Compound & Space group & Case & experimental value & Method & Remark & Average volume per atom [A^3/atom] \\
\hline
LaNi2As2 & I4/mmm & -1.5% biaxial strain in the (001) plane & - & DFT (PBEsol) & - & 16.6 \\
trigonal SrMg$_{2}$H$_{6}$ & #162 & biaxial ε$_{∥}$ = -0.75%, (11$\bar{2}$0) plane & - & DFT (PBEsol) & - & 12.7 \\
rhombohedral BaSe (barium monoselenide) & #160 & - & BaSe (Fm-3m): volume 35.94 Å³/atom (diffraction) & hybrid DFT (HSE06) & - & 36.4 \\
tetragonal MgCl$_{2}$ (magnesium dichloride) & #122 & - & MgCl2 (P-3m1): volume 22.68 Å³/atom (diffraction) & PET-MAD-S 1.6 (machine-learned potential) & - & 29.9 \\
trigonal LiPd$_{2}$Au$_{9}$ & #164 & - & - & hybrid DFT (HSE06) & - & 16.8 \\
tetragonal MnAl$_{2}$Te$_{4}$ & #121 & - & - & r2SCAN+rVV10 & - & 31.2 \\
TiVO3 & R3c & - & - & DFT (r2SCAN) & not the ground state & 10.3 \\
rhombohedral K$_{2}$RbLaI$_{6}$ & #146 & - & - & r2SCAN0 & - & 51.3 \\
tetragonal HfGeO$_{4}$ (hafnium germanate) & #141 & - & HfGeO4 (I41/a): volume 10.34 Å³/atom (diffraction) & MS1 & - & 11.6 \\
cinnabar-type cadmium(II) telluride & #152 & +0.5% axial strain in the [1$\bar{1}$00] direction & unstrained CdTe (F-43m): volume 34.01 Å³/atom (diffraction) & DFT (r2SCAN) & - & 31.5 \\
YNi4Ge & Cmmm & - & - & DFT (PBEsol) & - & 13.5 \\
orthorhombic Sc$_{4}$As$_{3}$Te & #65 & - & - & DFT (PBEsol) & - & 20.9 \\
tetragonal In$_{2}$SnPb & #119 & +1% axial strain in the [010] direction & - & PET-OMAD-S (machine-learned potential) & doubtful: it relaxed to a cell whose proportions differ from the given one's by over 8% & 27.1 \\
Cd2Fe3Si & R-3m & - & - & hybrid DFT (HSE06) & - & 15.4 \\
monoclinic Ag$_{2}$MgGeSe$_{2}$Te$_{2}$ & #5 & - & - & DFT (r2SCAN) & - & 28.8 \\
Ga2S3 & Imm2 & - & Ga2S3 (Cc): volume 21.34 Å³/atom (294 K, diffraction) & PET-OMAD-S (machine-learned potential) & - & 21.3 \\